DFT results

| formula | symmetry | system | theory | remark | result | measured |
|---|---|---|---|---|---|---|
| rhombohedral ordered InTe0.5S0.5 | R-3m | P = 1 GPa | GGA-PBEsol | - | (V − V_0)/V_0 -1.675 % | - |
| tetragonal Fe2Pt3Ni3 | P4mm | - | MACE-MPA-0 (machine-learned potential) | without LO-TO splitting | highest optical phonon frequency at Γ 241 1/cm | - |
| orthorhombic Sr2PdO3 | Immm | +2% uniaxial deformation along [001], cell otherwise fixed | WC | without LO-TO splitting | highest optical phonon frequency at Γ 656 1/cm | - |
| orthorhombic GaAl2B2As5 | Imm2 | -3% uniaxial deformation along [100], cell otherwise fixed | MACE-MPA-0+D3(BJ) (machine-learned potential) | without LO-TO splitting | highest optical phonon frequency at Γ 476 1/cm | - |
| tetragonal In2GaP3 | I-4m2 | - | GGA-PBEsol | - | calculated smallest direct gap 0.764 eV | - |
| cubic BaZrO3 | Pm-3m | P = 5 GPa | r²SCAN | - | min. optical phonon freq. at Γ (imag. as negative) 116.8 1/cm | - |
| monoclinic NaMgAlO3 | C2/c | - | GGA-PBEsol | - | formation enthalpy -2.32 eV/atom | - |
| monoclinic Sn3PtS8 | C2/m | - | PBE+D3(BJ) | - | electron effective mass 0.55 mₑ | - |
| tetragonal GeSc2Se2Te2 | I-4m2 | (001)-plane biaxial strain: -1% | r²SCAN | - | hole effective mass (harmonic mean over directions) 0.199 mₑ; strain energy 2.616 meV per atom; mean in-plane stress σ_∥ (positive = tensile) -1.565 GPa | - |
| monoclinic RuFeS4 | P2/m | - | r²SCAN | - | calculated band gap 1.12 eV | - |
| monoclinic InLi7O4 | C2/m | - | GGA-PBE | - | mean distance between the lithium site and the 2 closest atoms 1.840 Å | - |
| orthorhombic TaNb3As2Bi2 | Pmm2 | - | GGA-PBEsol | - | volume 19.8 Å^3/atom | - |
| monoclinic La4O3S3 | P2/m | - | GGA-PBEsol | - | calculated band gap 1.12 eV | - |
| hexagonal ZnS | P6_3mc | (0001)-plane biaxial strain: +1.6% | Stillinger-Weber (force field) | - | volume 20.0 Å^3/atom | unstrained ZnS (10-layer polytype, P63mc): volume = 19.76 Å³/atom (diffraction) |
| orthorhombic FeZn3Cr8O16 | Pmm2 | - | PBE+U | - | unit-cell parameter a 6.024 Å; lattice parameter b 6.030 Å; lattice constant c 8.423 Å | - |
| C | - | two-dimensional (2D) nanosheet, uniaxial strain ε_yy = -2%, y in-plane and ⊥ shortest lattice vector | AIREBO (force field) | - | strain energy 9.358 meV per atom; uniaxial stress (tension positive) -6.065 N/m | - |